Computed values

rorisite (CaFCl); DFT (PBEsol) (remark: without LO-TO splitting); highest-frequency Γ mode without LO–TO splitting: 338 cm^-1
ordered In0.75Ga0.25P in P-4m2, tetragonal; GW (G0W0 from PBE); calculated energy band gap: 1.06 eV; vs experiment: In0.75Ga0.25P (P63mc): band gap = 1.6 eV (nanostructure, 10 K, photoluminescence assigned to band-to-band emission)
HfZrO4 in I41md; DFT (PBE); volume per atom: 12.7 Å^3/atom
MnNi4Co5 in P3m1, trigonal, under uniaxial strain of +1.5% in the [1-100] direction; DFT (PBEsol); average strain perpendicular to the loading direction: -0.410 %
Ga2AlAs3 in I-4m2; DFT-LDA; volume per atom: 22.3 Å^3/atom
ε-TiH2 in I4/mmm; DFT (PBE); mass density: 3.842 g/cc; mean nearest-neighbour distance: 1.915 Å; lattice parameter a: 3.202 Å; c lattice constant: 4.207 Å; avg. NN distance at the Ti site (8 neighbors): 1.915 Å; vs experiment: density = 3.91 g/cm³ (face-centred tetragonal), a = 4.44 Å (ε, face-centred tetragonal, face-centred tetragonal cell, cathodically formed hydride layer)
KCo2In9 in P6/mmm, hexagonal, ε_biax = -3% in the (10-10) plane; r2SCAN meta-GGA; c lattice constant: 4.107 Å; mass density: 7.314 g/cc; mean nearest-neighbour distance: 2.753 Å; shortest center-to-vertex distance in the K coordination polyhedron: 3.704 Å; longest K bond length in the first coordination shell: 4.416 Å; relative change in the (10-10) interplanar spacing: 2.073 %; vs experiment: unstrained KCo2In9 (P6/mmm): a = 8.791, c = 4.236 Å (293 K, diffraction)
CsIn2FeF10 in Pmma; r2SCAN meta-GGA; maximum local spin moment: 4.290 μ_B
Zr9CoNi6Tl14 in Fm-3m, cubic; DFT (PBE); calculated k-mesh bandgap (can be wider than the actual bandgap, values under 0.1 eV given as 0): 0.00 eV
SrCdRuO4 in I4mm; HSE06 hybrid DFT; maximum local spin moment: 1.086 μ_B
WMo2TiSe8 in P-6m2, hexagonal; PBE+D3(BJ); formation energy per atom: -0.72 eV per atom
InGaAl2O6 in R3; SCAN (remark: doubtful); reciprocal of the direction-averaged inverse hole effective mass: 1.924 m_e